{"compound": "PtNiHfSc", "space_group": "F-43m", "method": "DFT (r2SCAN)", "lightness in the CIE L*a*b* color space": 69, "a* coordinate in CIELAB color space": 2, "colour coordinate b*": 6, "CIELAB chroma C*": 7}
{"compound": "Cu3Se2Br", "space_group": "Cc", "method": "DFT (r2SCAN)", "density of electronic states at ε_F [per eV per atom]": 0.66}
{"compound": "CoLaB5O10", "space_group": "P21/c", "method": "r²SCAN+U", "average Bader charge of La [e]": 2.28, "average Bader charge of Co [e]": 1.46, "average Bader charge of B [e]": 2.43, "average Bader charge of O [e]": -1.59}
{"compound": "Sn5Ir3Sr2", "space_group": "Ibam", "method": "DFT (r2SCAN)", "Ir 5d electron count per atom (filled states)": 8.3, "mean energy of the filled iridium 5d states measured from the Fermi level [eV]": -2.59, "Sn 5s electron count per atom (filled states)": 1.5, "mean energy of the filled tin 5s states measured from the Fermi level [eV]": -7.76, "Sn 5p electron count per atom (filled states)": 2.8, "mean energy of the filled tin 5p states measured from the Fermi level [eV]": -3.28}
{"compound": "(NH4)2PO3F", "space_group": "Pna21", "method": "r²SCAN+rVV10 shifted to the HSE06 gap", "index of refraction for a-polarized light (589 nm)": 1.47, "refractive index at 589 nm for light polarized along b": 1.50, "refractive index n in the crystallographic c direction at λ = 589 nm": 1.49}
{"compound": "Cr2CAs", "space_group": "P63/mmc", "method": "DFT (r2SCAN)", "unscreened plasma frequency [eV]": 2.95, "rms band velocity at the Fermi level [×10⁵ m/s]": 3.06, "electrical resistivity times electron MFP [×10⁻¹⁶ Ω m²]": 18.4, "smallest principal plasma frequency [eV]": 2.80, "maximum plasma frequency [eV]": 3.03, "ρλ product along the best axis [×10⁻¹⁶ Ω m²]": 18.2}
{"compound": "W11V5", "space_group": "P4/mmm", "method": "DFT (r2SCAN)", "unscreened Drude plasma energy [eV]": 6.65, "lowest-energy plasmon [eV]": 15.76, "plasmonic quality factor −ε_1/ε_2 at 633 nm": 0.05, "α_s (opaque sample) [%]": 37, "VLT (10 nm film) [%]": 19, "hyperbolic window width [eV]": 0.00}
{"compound": "IrPtTe3", "space_group": "R-3m", "method": "hybrid DFT (HSE06)", "theoretical electronic band gap [eV]": 0.00}
{"compound": "TaGdO4", "space_group": "Cmc21", "method": "DFT (r2SCAN)", "Curie–Weiss temperature [K]": -5.6, "experiment": "TaGdO4 (C2/c): Curie-Weiss temperature = -2.77 K (fitted from 50 to 300 K, by magnetic susceptibility, on a polycrystal)"}
{"compound": "La7PCl12", "space_group": "R-3", "method": "hybrid DFT (HSE06)", "theoretical minimum direct energy gap [eV]": 0.26, "theoretical SOC-corrected band gap [eV]": 0.26, "theoretical minimum vertical band gap in the presence of SOC [eV]": 0.26}
{"compound": "Y4InGa12", "space_group": "Im-3m", "method": "DFT (r2SCAN)", "unscreened Drude plasma energy [eV]": 4.53, "lowest-energy plasmon [eV]": 13.85, "plasmonic quality factor −ε_1/ε_2 at 633 nm": 0.42, "α_s (opaque sample) [%]": 29, "VLT (10 nm film) [%]": 14, "average imaginary part of the interband relative permittivity (800–2500 nm)": 59}
{"compound": "PdMnBi2O6", "space_group": "R3", "method": "hybrid DFT (HSE06)", "largest absolute integrated magnetization in any Mn atomic sphere [Bohr magnetons]": 3.93}
{"compound": "Cu4Hf2YSi4", "space_group": "Immm", "method": "DFT (r2SCAN)", "average QTAIM atomic volume of Y [Å3]": 14.6, "average QTAIM atomic volume of Hf [Å3]": 13.9, "average QTAIM atomic volume of Cu [Å3]": 13.5, "average QTAIM atomic volume of Si [Å3]": 17.7}
{"compound": "Tutton's salt Rb2Fe(SO4)2·6H2O", "method": "r²SCAN+U", "Rb 4p electron count per atom (filled states)": 6.0, "mean energy of the filled rubidium 4p states measured from the valence band edge [eV]": -10.20, "Fe 3d electron count per atom (filled states)": 6.2, "mean energy of the filled iron 3d states measured from the valence band edge [eV]": -3.08, "H 1s electron count per atom (filled states)": 0.4, "mean energy of the filled hydrogen 1s states measured from the valence band edge [eV]": -8.84}
{"compound": "MoU2", "space_group": "Fmmm", "method": "DFT (r2SCAN)", "density of electronic states at ε_F [per eV per atom]": 1.53}
{"compound": "Ca2MgIr3", "space_group": "P63/mmc", "method": "DFT (r2SCAN)", "Ir 5d electron count per atom (filled states)": 8.4, "mean energy of the filled iridium 5d states measured from the Fermi level [eV]": -2.49}
{"compound": "KCdRhF6", "space_group": "Imma", "method": "DFT (r2SCAN)", "density of states effective mass for electrons [m₀]": 4.8, "effective density of states for electrons at T = 300 K [cm⁻³]": 2.6e+20, "energy difference between the first and second conduction bands [eV]": 0.96, "valence-band hole effective mass [m₀]": 4.7, "m*_DOS,h [m₀]": 10, "effective density of states for holes at T = 300 K [cm⁻³]": 8.3e+20}
{"compound": "Mo3VTa", "space_group": "Cmcm", "method": "DFT (r2SCAN)", "Fermi-level DOS including spin-orbit effects [per eV per atom]": 0.53}
{"compound": "Ni3La2As", "space_group": "Fmmm", "method": "DFT (r2SCAN)", "ρ × λ (worst axis) [×10⁻¹⁶ Ω m²]": 38.4}
{"compound": "ScRb4SbCl12", "space_group": "P4/mmm", "method": "r²SCAN+rVV10", "electron effective mass [m₀]": 1.60}
{"compound": "PbZnVO4(OH)", "space_group": "Pnma", "method": "DFT (r2SCAN)", "magnitude of the H quadrupole coupling constant [MHz]": 0.238, "highest pure quadrupole resonance frequency of hydrogen [MHz]": 0.179}
{"compound": "Al2Sr4TlO9", "space_group": "I4/mmm", "method": "DFT (r2SCAN)", "density of electronic states at ε_F [per eV per atom]": 0.23}
{"compound": "EuRaF5", "space_group": "C2/c", "method": "DFT (r2SCAN)", "average Bader charge of Ra [e]": 1.78, "average Bader charge of Eu [e]": 2.32, "average Bader charge of F [e]": -0.82}
{"compound": "MoMgCa2O6", "space_group": "P21/c", "method": "r²SCAN shifted to the HSE06 gap", "index of refraction at 589 nm for light polarized 8° from the c-axis": 2.25, "refractive index at 589 nm for light polarized along b": 2.28, "RI at 589 nm (almost normal to the bc plane)": 2.28}
{"compound": "MgYSb2", "space_group": "P4/nmm", "method": "r²SCAN+rVV10", "EFG V_zz (Y) [×10²¹ V/m²]": -2.00, "yttrium electric field gradient (EFG) asymmetry parameter": 0.00, "EFG V_zz (Mg) [×10²¹ V/m²]": -0.05, "magnesium electric field gradient (EFG) asymmetry parameter": 0.00, "magnitude of the Mg quadrupole coupling constant [MHz]": 0.253, "highest pure quadrupole resonance frequency of magnesium [MHz]": 0.076}
{"compound": "CrVB4", "space_group": "Immm", "method": "DFT (r2SCAN)", "lightness in the CIE L*a*b* color space": 77, "a* coordinate in CIELAB color space": -1, "colour coordinate b*": 2, "CIELAB chroma C*": 3}
{"compound": "Ni4PdPt3", "space_group": "P4/mmm", "method": "DFT (r2SCAN)", "Ni 3d electron count per atom (filled states)": 8.7, "mean energy of the filled nickel 3d states measured from the Fermi level [eV]": -1.87, "Pd 4d electron count per atom (filled states)": 9.3, "mean energy of the filled palladium 4d states measured from the Fermi level [eV]": -3.12, "Pt 5d electron count per atom (filled states)": 9.0, "mean energy of the filled platinum 5d states measured from the Fermi level [eV]": -3.52}
{"compound": "Mo4Nd2O15", "space_group": "P-1", "method": "DFT (r2SCAN)", "remark": "4f levels left out", "E above hull [meV/atom]": 0.0, "density [g/cm^3]": 4.55}
{"compound": "Sn2In7Ca2", "space_group": "C2/m", "method": "DFT (r2SCAN)", "hyperbolic window width [eV]": 0.00, "average imaginary part of the interband relative permittivity (800–2500 nm)": 77}
{"compound": "Zn2Rh4NiHf", "space_group": "P4/mmm", "method": "DFT (r2SCAN)", "remark": "metallic, and in good metals electrons carry most of the heat", "Pugh's ductility index (B/G)": 2.29, "speed of longitudinal sound waves [km/s]": 5.30, "transverse wave speed c_T [km/s]": 2.78, "mean sound velocity v_m [km/s]": 3.11, "θ_D [K]": 385, "κ_L,min [W m-1 K-1]": 1.0}
{"compound": "Ca2HgO2Cl2", "space_group": "C2/m", "method": "r²SCAN shifted to the HSE06 gap", "refractive index at 589 nm for light polarized along b": 1.80, "index of refraction at 589 nm almost perpendicular to the ab-plane": 1.81, "refractive index at 589 nm in a direction 8° from the a axis": 1.92}
{"compound": "Al2Mg3Ca", "space_group": "C2/m", "method": "DFT (r2SCAN)", "nearest-neighbour Al–Al distance [angstrom]": 2.62, "Mg–Al nearest-neighbor distance [angstrom]": 2.81, "Ca–Al nearest-neighbor distance [angstrom]": 3.23}